First-principles data

vanadium niobium oxide VNbO4 [No. 115], at 6 GPa / DFT (PBEsol) / calculated Eg 0.00 eV
La3ScO6 [R-3] / hybrid DFT (HSE06) / calculated Eg 5.62 eV
CuPH4 [No. 65], at 4 GPa / DFT-LDA / calculated Eg 0.00 eV
PtCu3Sn4 [P2/m] / DFT (PBEsol) / calculated Eg 0.00 eV
cubic perovskite cesium calcium fluoride [No. 221], +2% biaxial strain in the (001) plane, other dimensions held / PBE0@PBE / calculated Eg 9.96 eV
strontium lead chloride SrPbCl4 [No. 166], +4.5% uniaxial strain along [11-20], other dimensions held / DFT (r2SCAN) / calculated Eg 4.49 eV
lead zirconium tin oxide Pb2ZrSnO6 [No. 225] / HSE06@PBE / calculated Eg 3.68 eV
ordered Au2Sb0.5As0.5 [No. 99], on the lattice of Cu4SbAs / PBE+D3(BJ) / calculated Eg 0.00 eV
ordered PbZr0.5Ti0.5O3 [No. 123] / mBJ / calculated Eg 2.95 eV
hafnium molybdenum nitride HfMoN2 [No. 187], +0.75% biaxial strain in the (0001) plane / BLYP / calculated Eg 0.00 eV
ScBi2SbTe6 [R3m] / DFT-LDA / calculated Eg 0.48 eV
h-boron nitride [No. 194], +3.38% shear strain between [1-100] and [11-20] / GFN1-xTB (tight binding) / calculated Eg 3.35 eV [measured: unstrained BN (hexagonal, P63/mmc): band gap = 6.5 eV (approximate value)]
InLiAsCl [No. 187], on the lattice of LiInPCl / DFT (PBEsol) / calculated Eg 0.00 eV
WSSe [P3m1] / PBE+D3(BJ) / calculated Eg 0.78 eV [measured: WSSe (P3m1): optical gap = 1.89 eV (film, 1 layer, 4 K, reflectance contrast and photoluminescence)]
intermetallic MgAl [No. 74] / DFT (PBEsol) / calculated Eg 0.00 eV [measured: MgAl (phase not stated): band gap = 0 eV (metallic, no gap)]
tin nitride (Sn3N4) [No. 159] / HSE06@PBE / calculated Eg 1.44 eV [measured: Sn3N4 (γ, spinel, Fd-3m): band gap = 1.6 eV (direct, approximate)]
Cd2Zn8S8TeSe [Pm], +1.5% uniaxial strain along [100] / HSE06@PBE / calculated Eg 1.48 eV
ordered ScIn0.5Ga0.5O3 [No. 164], +3% uniaxial strain along [11-20] / LAK / calculated Eg 2.72 eV
lanthanum yttrium gallium oxide LaYGa2O6 [No. 155], at 10 GPa / HSE06@PBE / calculated Eg 5.73 eV
BiNbBaNaO6 [No. 216] / revPBE / calculated Eg 0.00 eV
cubic perovskite cesium lead chloride / PBE0@PBE / calculated Eg 3.52 eV
NbTi2VS8 [P2/m] / DFT (r2SCAN) / calculated Eg 0.00 eV
alpha-sodium metavanadate, +2% biaxial strain in the (001) plane / rSCAN / calculated Eg 3.46 eV [measured: unstrained NaVO3 (C2/c): band gap = 3.1 eV (powder, 295 K, diffuse reflectance)]
lanthanum magnesium tin oxide La2MgSnO6 [No. 225], at 10 GPa / hybrid DFT (HSE06) / calculated Eg 4.50 eV
barium tin hafnium oxide BaSnHf2O6 [No. 25] / HSE06@PBE / calculated Eg 4.21 eV
H4AsF [No. 186] / DFT (PBE) / calculated Eg 4.93 eV
ordered Hf0.5Zr0.5O2 [No. 65] / PBEsol0 / calculated Eg 6.01 eV
ReWS2Te2 [No. 187], at 1 GPa / rev-vdW-DF2 / calculated Eg 0.00 eV
GaB3N2As2 [Pmm2] / HSEsol / calculated Eg 0.72 eV
magnesium alanate (MgAl2H8), atomically thin sheet, +0.5% biaxial strain in its plane / LAK / calculated Eg 5.38 eV
scandium indium nitride Sc2InN3 [No. 123] / DFT-LDA / calculated Eg 0.15 eV
14H-silicon carbide / PBE+D3(BJ) / calculated Eg 1.81 eV [measured: SiC (phase not stated): band gap = 3.23 eV (one of several polytypes)]